Compound; Space group; Case; lab value; Method; Computed energy gap [eV]
Al2TaPO8; Cmmm; pressure: 6 GPa; -; r2SCAN+rVV10; 1.97
corundum-type In2O3; -; applied [0001]–[1-100] shear of +1.5%; unstrained In2O3 (corundum type, R-3c): band gap = 3.0 eV (approximate); r2SCAN0; 3.88
Ba2ZrTiO6; P4/mmm; -; Ba2ZrTiO6 (alloy, Pm-3m): band gap = 3.3 eV (diffuse reflectance); mBJ; 2.72
C13H10N4O5; C2; ε_biax = -1.5% in the (010) plane; -; HISS; 3.30
CoRh4; I4/m; in the unit cell of IrRh4; -; HSE06 hybrid DFT; 0.00
RhAs; Pnma; +1.6% [001] uniaxial strain; unstrained RhAs (B31, Pnma): band gap = 0 eV (a metal, no gap); WC; 0.00
TaRuCu3Pt; Cm; Cm order with 33% unlike pairs; -; HSE06 hybrid DFT; 0.00
AuCu5Sn6; C2/m; +6.75% shear strain between [001] and [010]; -; optB88-vdW; 0.00
CaBi2TiO6; R3; pressure: 8 GPa; -; RS-DDH; 4.20
SrCaNi4F12; C2/m; -; -; HSE06 hybrid DFT; 6.34
TaNb3Ru2Si4; Cm; -; -; HSE06 hybrid DFT; 0.00
CaLaPd2As2; P-3m1; -; -; r2SCAN meta-GGA; 0.00
Mg2Ta2O7; C2/m; -1.5% uniaxial strain along [100], other dimensions held; -; HSE06 hybrid DFT; 5.38
La5AgS8; I-4; -; -; HSE06 hybrid DFT; 2.49
HgI; I4/mmm; -; band gap = 2.37 eV (at 300 K, by optical absorption, on a single crystal); mBJ; 2.25
CdSnSeTe; -; two-dimensional (2D) nanosheet, under an in-plane biaxial strain of +1%; -; r2SCAN meta-GGA; 0.52
Ge2TeSe; P4/mmm; -; -; TASK; 0.00
PbCdSe2; P4/mmm; in the unit cell of PbHgSe2; -; r2SCAN meta-GGA; 0.00
PdAl2; Fm-3m; -; -; HSEsol; 0.00
Cs2ThBr6; Fm-3m; in the unit cell of Cs2ThI6; -; DD-RSH-CAM; 7.49
BaPbBi2; Cmcm; -; -; r2SCAN meta-GGA; 0.00
rutile WO2; P42/mnm; pressure: 4.5 GPa; -; HSE06 hybrid DFT; 0.00
IrSbTe; P21/c; -; -; TM; 0.00
Ca2Mo2NO5; P4/mmm; in the unit cell of Sr2Mo2NO5; -; vdW-DF3-opt1; 0.00